{"formula": "graphite (carbon)", "sg": "P6₃/mmc", "case": "biaxially strained by +2% in the (0001) plane", "xc": "DFT-LDA", "E_strain [meV atom⁻¹]": 26.66, "average in-plane normal stress (+ tensile, − compressive) [GPa]": 23.46}
{"formula": "Hf₂CdP₂", "sg": "P4mm", "case": "at 10 gigapascals", "xc": "DFT (PBEsol)", "electronic density of states near the Fermi level (within about 0.2 eV) [states/eV per atom]": 0.513}
{"formula": "FeCo", "sg": "R3̄m", "case": "in the FePd lattice", "xc": "DFT (PBEsol)", "magnetic moment [μ_B/atom]": 2.22, "experimental value": "unstrained FeCo (CuZn type, Pm-3m): saturation moment per atom = 2.35 μB (0 K, ordered state)"}
{"formula": "La₄V₆O₁₉", "sg": "C2", "xc": "PBE+U", "magnetic moment [μ_B/atom]": 0.00}
{"formula": "CdZn3S4", "sg": "P3m1", "case": "+3% biaxial strain in the (0001) plane, other dimensions held", "xc": "DFT (PBEsol)", "theoretical minimum vertical band gap [eV]": 1.349, "experimental value": "Cd0.25Zn0.75S (alloy, P63mc): band gap = 3.2 eV (film, optical absorption)"}
{"formula": "cubic perovskite barium zirconium oxide", "case": "uniaxially strained by -1.2% along [001]", "xc": "MACE-MPA-0 (machine-learned potential)", "mean atomic volume [Å^3/atom]": 15.3, "experimental value": "unstrained BaZrO3 (Pm-3m): volume = 14.73 Å³/atom (diffraction)"}
{"formula": "ScInGa₂O₆", "sg": "P3̄m1", "case": "biaxially strained by +1% in the (0001) plane", "xc": "PET-MAD-S 1.6 (machine-learned potential)", "E_strain [meV atom⁻¹]": 2.112, "average in-plane normal stress (+ tensile, − compressive) [GPa]": 3.015}
{"formula": "Cu₂In₂SSe₃", "sg": "C2", "case": "biaxially strained by +3% in the (100) plane", "xc": "PET-MAD-S 1.6 (machine-learned potential)", "mean atomic volume [Å^3/atom]": 24.1}
{"formula": "NdFeCuSi₃", "sg": "P6̄m2", "xc": "PET-OMat-S (machine-learned potential)", "Voigt–Reuss–Hill shear modulus [GPa]": 64.37, "isotropic Young's modulus in the Voigt–Reuss–Hill (VRH) scheme [GPa]": 165.1, "elastic constant C11 [GPa]": 190.6, "elastic constant C12 [GPa]": 88.74, "elastic constant C13 [GPa]": 75.62, "elastic constant C33 [GPa]": 291.4}
{"formula": "Re₄Ag", "sg": "I4/mmm", "xc": "DFT (PBEsol)", "density [g/cm^3]": 18.90, "mean nearest-neighbour distance [Å]": 2.704, "lattice constant a [Å]": 2.746, "unit-cell parameter c [Å]": 19.86, "average Re-site bond length (14 nearest neighbors) [Å]": 2.906}
{"formula": "TaNiGe", "sg": "P4/nmm", "xc": "DFT (PBE)", "electronic density of states near the Fermi level (within about 0.2 eV) [states/eV per atom]": 0.794}
{"formula": "Nb₂CN", "sg": "Pmm2", "case": "biaxially strained by -2% in the (100) plane", "xc": "r2SCAN meta-GGA", "electronic density of states near the Fermi level (within about 0.2 eV) [states/eV per atom]": 0.493, "average Fermi velocity [10⁵ m/s]": 3.955, "E_strain [meV atom⁻¹]": 20.19, "average in-plane normal stress (+ tensile, − compressive) [GPa]": -15.05}
{"formula": "ScTi₃N₄", "sg": "Pm3̄m", "xc": "DFT (PBE)", "enthalpy of formation [eV atom⁻¹]": -1.76}
{"formula": "CdGe₂SiTe₅", "sg": "P3m1", "xc": "r2SCAN+rVV10", "remark": "doubtful: it includes the strain energy of another functional's geometry", "enthalpy of formation [eV atom⁻¹]": -0.02}
{"formula": "In₂Al₃P₂As₃", "sg": "R3m", "xc": "optB86b-vdW", "remark": "doubtful: it includes the strain energy of another functional's geometry", "enthalpy of formation [eV atom⁻¹]": -0.37}
{"formula": "Ca₃LaTaAl₃O₁₂", "sg": "Amm2", "case": "in the Sr₃LaTaAl₃O₁₂ lattice", "xc": "DFT (PBEsol)", "mean nearest-neighbour distance [Å]": 2.026, "average Ca-site bond length (12 nearest neighbors) [Å]": 2.739}
{"formula": "In₂B₃N₅", "sg": "Fmm2", "case": "at 1.5 gigapascals", "xc": "HSE06@PBE", "theoretical minimum vertical band gap [eV]": 3.572}
{"formula": "PtSe", "case": "atomically thin sheet", "xc": "r2SCAN+rVV10", "vacuum work function [eV]": 5.18}
{"formula": "BAs (boron monoarsenide)", "sg": "P6₃/mmc", "xc": "GFN1-xTB (tight binding)", "mean atomic volume [Å^3/atom]": 17.1, "experimental value": "BAs (F-43m): volume = 13.63 Å³/atom (diffraction)"}
{"formula": "Ag₂P", "sg": "P6/mmm", "xc": "DFT (PBE)", "enthalpy of formation [eV atom⁻¹]": 0.41}
{"formula": "Al₅GaP₆", "sg": "P31m", "xc": "DFT (PBEsol)", "enthalpy of formation [eV atom⁻¹]": -0.54}
{"formula": "Mg₅Se₂Te₃", "sg": "C2/m", "xc": "DFT (PBE)", "mean atomic volume [Å^3/atom]": 24.4}
{"formula": "Lu₂Se₃ (lutetium sesquiselenide)", "sg": "R3̄c", "case": "in the Lu₂S₃ lattice", "xc": "TPSS", "remark": "doubtful: the result may have an error that comes from the set-up or the analysis", "harmonic average of the effective mass of holes over crystal directions [mₑ]": 0.266}
{"formula": "cubic Pb₂LuNbO₆", "xc": "DFT (PBE)", "mean atomic volume [Å^3/atom]": 14.6}